Computed values

Formula & Symmetry & System & Functional & Remark & Result & experimental value \\
\hline
Zr$_{3}$Si$_{3}$N$_{8}$ & R3 & - & r²SCAN & - & lattice constant a 9.243 Å; lattice constant c 6.717 Å; density 4.711 g/cm³; mean distance to the nearest neighbour 1.802 Å & - \\
rock-salt NaCl & - & - & GGA-PBEsol & - & lattice constant a 5.611 Å; density 2.198 g/cm³; mean distance to the nearest neighbour 2.805 Å; shortest distance from Na to its first shell of neighbours 2.805 Å; longest distance from Na to its first shell of neighbours 2.805 Å & a = 5.64 Å (cubic), density = 2.17 g/cm³ (rock salt) \\
TiCo8 & I4/mmm & -2.4% uniaxial strain along [001] & GGA-PBEsol & - & lattice constant a 7.507 Å; lattice constant c 3.412 Å; density 8.970 g/cm³; mean distance to the nearest neighbour 2.399 Å; shortest distance from Ti to its first shell of neighbours 2.508 Å; longest distance from Ti to its first shell of neighbours 2.548 Å & - \\
RbTaH$_{6}$ & Cmme & at 2.5 GPa & rVV10 & - & lattice constant a 6.493 Å; lattice constant b 8.014 Å; lattice constant c 6.854 Å; density 5.074 g/cm³; mean distance to the nearest neighbour 1.992 Å; mean distance from the H site to its first shell of neighbours 2.037 Å & - \\
AlNbO4 & P21212 & - & GGA-PBEsol & - & lattice constant a 4.492 Å; lattice constant b 4.936 Å; lattice constant c 5.488 Å; density 5.019 g/cm³; mean distance to the nearest neighbour 1.917 Å; shortest distance from Al to its first shell of neighbours 1.873 Å & - \\
Au$_{3}$Cu$_{2}$ & P-3m1 & +1.2% uniaxial strain along [11-20] & r²SCAN & - & lattice constant a 4.229 Å; lattice constant c 5.235 Å; density 14.54 g/cm³; mean distance to the nearest neighbour 2.589 Å; shortest distance from Au to its first shell of neighbours 2.588 Å; longest distance from Au to its first shell of neighbours 3.098 Å & - \\
RbK5P2 & P3m1 & - & GGA-PBEsol & - & lattice constant a 5.640 Å; lattice constant c 10.08 Å; density 2.051 g/cm³; mean distance to the nearest neighbour 3.292 Å & - \\
Ba2GaO3Br & P4/nmm & at 9 GPa & HSE & - & lattice constant a 3.941 Å; lattice constant c 15.06 Å; density 6.706 g/cm³; mean distance to the nearest neighbour 2.289 Å; shortest distance from Ba to its first shell of neighbours 2.576 Å; longest distance from Ba to its first shell of neighbours 2.804 Å & - \\
Cu$_{3}$AuAg$_{2}$Zn$_{8}$ & Pm & at 10 GPa & r²SCAN & doubtful: the cell's symmetry or starting geometry may have kept it from a lower structure & lattice constant a 6.512 Å; lattice constant b 4.170 Å; lattice constant c 7.324 Å; density 10.05 g/cm³; mean distance to the nearest neighbour 2.473 Å; shortest distance from Zn to its first shell of neighbours 2.405 Å & - \\
Sn8S4SeTe3 & C2/m & -2% uniaxial strain along [001] & r²SCAN & - & lattice constant a 14.19 Å; lattice constant b 4.300 Å; lattice constant c 14.56 Å; density 5.826 g/cm³; mean distance to the nearest neighbour 2.923 Å; shortest distance from S to its first shell of neighbours 2.852 Å & - \\
Mg$_{2}$Cd$_{3}$S$_{3}$Se$_{2}$ & R3m & - & HSE & - & lattice constant a 4.169 Å; lattice constant c 51.26 Å; density 4.131 g/cm³; mean distance to the nearest neighbour 2.537 Å & - \\
HfTiVSe6 & Cm & - & r²SCAN+D3(BJ) & - & lattice constant a 13.66 Å; lattice constant b 3.572 Å; lattice constant c 8.691 Å; density 6.176 g/cm³; mean distance to the nearest neighbour 2.550 Å; β of the conventional cell 107.7 ° & - \\
Mn$_{3}$Pt$_{7}$ & C2/m & spins ferromagnetic & r²SCAN & - & lattice constant a 14.21 Å; lattice constant b 3.928 Å; lattice constant c 5.509 Å; density 16.91 g/cm³; mean distance to the nearest neighbour 2.729 Å; β of the conventional cell 102.2 ° & - \\
CH$_{4}$P$_{2}$S & P2$_{1}$2$_{1}$2 & at 0.5 GPa & HSE06+D3 & - & lattice constant a 4.125 Å; lattice constant b 9.594 Å; lattice constant c 6.287 Å; density 1.469 g/cm³; mean distance to the nearest neighbour 1.466 Å; mean distance from the S site to its first shell of neighbours 1.627 Å & - \\
Cs$_{3}$ReH$_{6}$ & Fm-3m & - & r²SCAN & - & lattice constant a 9.287 Å; density 4.900 g/cm³; mean distance to the nearest neighbour 2.198 Å & - \\
Ag2Ge3 & P63/mmc & - & GGA-PBEsol & - & lattice constant a 4.148 Å; lattice constant c 13.09 Å; density 7.383 g/cm³; mean distance to the nearest neighbour 2.677 Å & - \\
InAl$_{3}$P$_{4}$ & Amm2 & +1% biaxial strain in the (100) plane & GGA-PBEsol & - & lattice constant a 3.913 Å; lattice constant b 7.958 Å; lattice constant c 11.24 Å; density 3.032 g/cm³; mean distance to the nearest neighbour 2.396 Å; shortest distance from P to its first shell of neighbours 2.362 Å & - \\
PtTiGeSi & P4mm & - & r²SCAN & - & lattice constant a 3.423 Å; lattice constant c 5.225 Å; density 9.322 g/cm³; mean distance to the nearest neighbour 2.567 Å & - \\
La$_{8}$IrRuZn$_{6}$ & Cmmm & at 2 GPa & r²SCAN & - & lattice constant a 7.302 Å; lattice constant b 14.73 Å; lattice constant c 7.298 Å; density 7.602 g/cm³; mean distance to the nearest neighbour 3.140 Å; shortest distance from Ru to its first shell of neighbours 3.130 Å & - \\
ZrSnPt$_{3}$Se$_{10}$ & P3m1 & - & r²SCAN+rVV10 & - & lattice constant a 3.757 Å; lattice constant c 28.10 Å; density 7.662 g/cm³; mean distance to the nearest neighbour 2.588 Å & - \\
Cr4Cu2CN & Pmm2 & +1.5% uniaxial strain along [001] & GGA-PBEsol & doubtful & lattice constant a 2.701 Å; lattice constant b 3.860 Å; lattice constant c 7.857 Å; density 7.320 g/cm³; mean distance to the nearest neighbour 2.043 Å; shortest distance from C to its first shell of neighbours 1.877 Å & - \\
Hg2GeSiP4 & I-4 & - & r²SCAN & - & lattice constant a 5.691 Å; lattice constant c 10.75 Å; density 5.971 g/cm³; mean distance to the nearest neighbour 2.341 Å & - \\
Bi2InS4I & C2/m & +3% biaxial strain in the (001) plane & r²SCAN & - & lattice constant a 13.10 Å; lattice constant b 4.073 Å; lattice constant c 9.845 Å; density 5.661 g/cm³; mean distance to the nearest neighbour 2.715 Å; shortest distance from I to its first shell of neighbours 3.470 Å & - \\
NbVRu$_{4}$Zn$_{2}$ & P4/mmm & +1% uniaxial strain along [110] & r²SCAN & - & lattice constant a 3.087 Å; lattice constant c 11.79 Å; density 10.03 g/cm³; mean distance to the nearest neighbour 2.615 Å; shortest distance from Nb to its first shell of neighbours 2.660 Å; longest distance from Nb to its first shell of neighbours 2.680 Å & - \\
Ir$_{3}$B$_{2}$ & Imma & -1% uniaxial strain along [001] & r²SCAN & - & lattice constant a 2.850 Å; lattice constant b 5.733 Å; lattice constant c 14.37 Å; density 16.93 g/cm³; mean distance to the nearest neighbour 2.111 Å; shortest distance from Ir to its first shell of neighbours 2.062 Å & - \\
Cd$_{7}$HgS$_{7}$Se & R3m & +2% uniaxial strain along [0001] & r²SCAN & - & lattice constant a 4.160 Å; lattice constant c 83.74 Å; density 5.125 g/cm³; mean distance to the nearest neighbour 2.565 Å; shortest distance from Se to its first shell of neighbours 2.651 Å; longest distance from Se to its first shell of neighbours 2.670 Å & - \\
LaNiAl & C2/m & - & r²SCAN & - & lattice constant a 11.40 Å; lattice constant b 4.349 Å; lattice constant c 5.152 Å; density 5.955 g/cm³; mean distance to the nearest neighbour 2.529 Å; β of the conventional cell 101.2 ° & - \\
U$_{2}$Ni$_{2}$In & P4/mbm & +0.8% biaxial strain in the (001) plane & GGA-PBEsol & - & lattice constant a 7.509 Å; lattice constant c 3.236 Å; density 12.89 g/cm³; mean distance to the nearest neighbour 2.746 Å; shortest distance from U to its first shell of neighbours 2.694 Å; longest distance from U to its first shell of neighbours 2.772 Å & unstrained U2Ni2In (P4/mbm): a = 7.374 Å (X-ray diffraction) \\
CBrAs & R3m & -0.5% biaxial strain in the (0001) plane & HSE06+D3 & - & lattice constant a 6.950 Å; lattice constant c 7.197 Å; density 2.761 g/cm³; mean distance to the nearest neighbour 1.698 Å; shortest distance from As to its first shell of neighbours 1.656 Å; longest distance from As to its first shell of neighbours 1.656 Å & - \\
Ti$_{5}$In$_{4}$Ga & P4/mmm & +1.5% uniaxial strain along [110] & r²SCAN & - & lattice constant a 2.960 Å; lattice constant c 20.96 Å; density 6.948 g/cm³; mean distance to the nearest neighbour 2.899 Å; shortest distance from Ti to its first shell of neighbours 2.757 Å; longest distance from Ti to its first shell of neighbours 3.052 Å & - \\
Y4Co2Sn5 & C2/m & -0.5% biaxial strain in the (010) plane & r²SCAN & - & lattice constant a 13.74 Å; lattice constant b 4.442 Å; lattice constant c 10.52 Å; density 6.993 g/cm³; mean distance to the nearest neighbour 2.741 Å; shortest distance from Y to its first shell of neighbours 3.049 Å & - \\
Pb$_{2}$SnS$_{3}$ & Pmmn & +1% biaxial strain in the (001) plane & HSE & - & lattice constant a 4.224 Å; lattice constant b 12.66 Å; lattice constant c 6.122 Å; density 6.385 g/cm³; mean distance to the nearest neighbour 2.702 Å; shortest distance from Pb to its first shell of neighbours 2.767 Å & - \\